Calculations on β-O₃Te with PBEsol (remark: doubtful: two programs disagree under PBEsol) yield a calculated E_g of 1.31 eV. In experiments on it, the band gap is 3.25 eV (VF3-type rhombohedral (phase I, beta-O3Te), powder).

With evGW@r²SCAN, we obtain for BrCrS (space group Pmmn, #59) a calculated E_g of 2.58 eV. As measured, it has an optical gap of 1.34 eV (295 K, exciton resonance from polarised reflectance).

With HSE06, we obtain for Ga₄ScV₂ (space group I4/mmm, #139) a calculated E_g of 0.00 eV.

Calculations on PtRu₃Si₄Zr₂ (space group P4̄m2, #115) with vdW-DF2 yield a calculated E_g of 0.00 eV.